Computed values

| compound | space group | case | functional | remark | result | lab value |
|---|---|---|---|---|---|---|
| tetragonal Cr1 Cu2 Se4 Si1 | I-42m, no. 121 | - | DFT (PBEsol) | - | mean atomic volume 21 A^3/atom | - |
| Ru3Ir | P3m1 | - | r2SCAN meta-GGA | - | mean atomic volume 14 A^3/atom | - |
| monoclinic Ba1 Ge3 Te4 | Pm, no. 6 | +1.5% biaxial strain in the (100) plane, other dimensions held | TASK | - | harmonic average of the effective mass of holes over crystal directions 0.455 mₑ | - |
| ZrAg3S4 | P-43m | - | PET-OMat-S (machine-learned potential) | - | aggregate compressional wave velocity V_P 3.267 km/s; isotropic aggregate V_S 2.039 km/s; θ_D from elastic constants 218.2 K | - |
| tetragonal Ca1 Co1 Ge1 Ni1 Si1 | P4mm, no. 99 | - | MACE-MPA-0 (machine-learned potential) | - | bulk modulus B_0 98 GPa | - |
| tetragonal Al1 Ir1 O4 | I4_1md, no. 109 | - | DFT (PBEsol) | - | mean atomic volume 10 A^3/atom | - |
| Ca4SnTe5 | I4/mmm | at 4.5 GPa | r2SCAN meta-GGA | - | dilatation ΔV/V -8.705 % | - |
| monoclinic Nb1 Ni3 | P2_1/m, no. 11 | - | r2SCAN meta-GGA | - | formation enthalpy -0.3 eV/atom | Nb1 Ni3 (Pmmn): formation enthalpy = -130 kJ/mol, or -0.33 eV per atom (give or take 0.049, by calorimetry) |
| Pt5Ga3 | Pbam | - | BEEF-vdW | - | density of states within about 0.4 eV of the Fermi energy 0.321 states/eV per atom | - |
| monoclinic Cs2 Hg2 Te3 | C2/m, no. 12 | +1.5% shear strain between [100] and [010] | HSE06 hybrid DFT | - | theoretical lowest direct bandgap 0.971 eV; energy difference ΔE with respect to the unstrained lattice 0.231 meV per atom; shearing stress 0.114 GPa | - |
| Be4OsGe | F-43m | - | r2SCAN meta-GGA | - | density of states within about 0.2 eV of the Fermi energy 0.175 states/eV per atom; G_H 79.31 GPa; Hill-averaged Young's modulus 208.8 GPa; elastic tensor component C11 401.8 GPa; elastic tensor component C12 82.86 GPa; elastic tensor component C44 47.67 GPa | - |
| orthorhombic indium tellurate (In2TeO6) | Cmce, no. 64 | - | DFT (PBEsol) | - | crystal density 6.870 g/cm3; avg. NN distance r_NN 2.003 Å; cell parameter a 5.411 Å; length of lattice vector b 15.68 Å; unit-cell parameter c 5.166 Å; average distance from the In site to its 5 nearest neighbors 2.141 Å | - |
| monoclinic Al6 As1 P5 | Cm, no. 8 | +2% uniaxial strain along [001], other dimensions held | DFT (PBEsol) | - | electron effective mass 0.32 mₑ | - |
| hexagonal close-packed aluminium | - | -0.8% uniaxial strain along [0001] | r2SCAN meta-GGA | doubtful: the k-mesh, or the interpolation on it, may be too coarse | mean atomic volume 16 A^3/atom | unstrained Al (Fm-3m): volume = 16.41 Å³/atom (diffraction) |
| GaAlAsSb | Pmc21 | - | N12-SX | - | theoretical lowest direct bandgap 0.914 eV | - |
| rhombohedral Al4 Co1 Cu1 Rh2 | R-3m, no. 166 | - | PET-OMat-S (machine-learned potential) | - | lowest ω_opt(Γ) (< 0 if imaginary) 103.2 1/cm | - |
| cubic C4 Cr3 Nb1 | Pm-3m, no. 221 | -2% biaxial strain in the (001) plane | PBEsol+DMFT | - | theoretical energy band gap 0.0 eV | - |
| monoclinic As2 Cl1 In1 Se4 | C2/m, no. 12 | - | r2SCAN0 | - | theoretical energy band gap 2.2 eV | - |
| hexagonal C4 Ga4 Si1 | P6_3mc, no. 186 | - | r2SCAN meta-GGA | - | θ_D from elastic constants 671.0 K | - |
| monoclinic Br2 P1 Pb4 Sb1 | P2/m, no. 10 | - | HSE06 hybrid DFT | - | theoretical energy band gap 0.0 eV | - |
| orthorhombic elemental bismuth (Bi) | Pnma, no. 62 | - | r2SCAN meta-GGA | doubtful | mean atomic volume 34 A^3/atom | Bi (R-3m): volume = 35.38 Å³/atom (diffraction) |
| tetragonal In3 Pd12 Sn1 | P4/mmm, no. 123 | - | HSE06 hybrid DFT | - | mean atomic volume 16 A^3/atom | - |
| orthorhombic Al12 Ir1 Rh3 | Imm2, no. 44 | - | SCAN+rVV10 | doubtful: it includes the strain energy of another functional's geometry | formation enthalpy -0.8 eV/atom | - |
| BeMg3S4 | P-43m | - | HSE06 hybrid DFT | - | theoretical lowest direct bandgap 4.652 eV; harmonic average of the effective mass of holes over crystal directions 0.715 mₑ | - |
| rhombohedral C12H12CrO6 | R3, no. 146 | - | rVV10 | without LO-TO splitting | highest optical phonon frequency at Γ 3190 1/cm | - |
| rhombohedral Cr9 W4 | R-3m, no. 166 | -2.4% biaxial strain in the (0001) plane, other dimensions held | DFT (PBEsol) | - | density of states within about 0.4 eV of the Fermi energy 1.065 states/eV per atom; energy difference ΔE with respect to the unstrained lattice 33.04 meV per atom; mean in-plane stress (negative in compression) -18.41 GPa | - |
| NiTi | P-3 | +3.38% shear strain between [0001] and [1-100] | r2SCAN meta-GGA | - | avg. NN distance r_NN 2.463 Å; minimum distance from Ti to its nearest neighbors 2.388 Å; d_max from Ti to its first coordination shell 3.265 Å | - |
| monoclinic Ag3 Al4 Ir6 Rh3 | Cm, no. 8 | - | DFT (PBEsol) | - | density of states within about 0.4 eV of the Fermi energy 0.859 states/eV per atom | - |
| WV4 | I4/m | +2% biaxial strain in the (001) plane | HSE06 hybrid DFT | - | theoretical energy band gap 0.0 eV | - |
| hexagonal Ni3 Sn1 | P6_3/mmc, no. 194 | at 4 GPa | HSE06 hybrid DFT | - | theoretical energy band gap 0.0 eV | Ni3 Sn1 (P63/mmc) at ambient pressure: band gap = 0 eV (a metal, no gap) |
| triclinic As2 Cu1 O6 | P-1, no. 2 | - | PBEsol+DMFT | - | long-time d-shell moment in the paramagnet (maximum over sites) 0.835 μ_B; largest instantaneous d-shell magnetic moment 0.931 μ_B | - |
| D019 WCo3 | P63/mmc | - | PET-OMat-S (machine-learned potential) | - | mean atomic volume 12 A^3/atom | volume = 11.69 Å³/atom (diffraction) |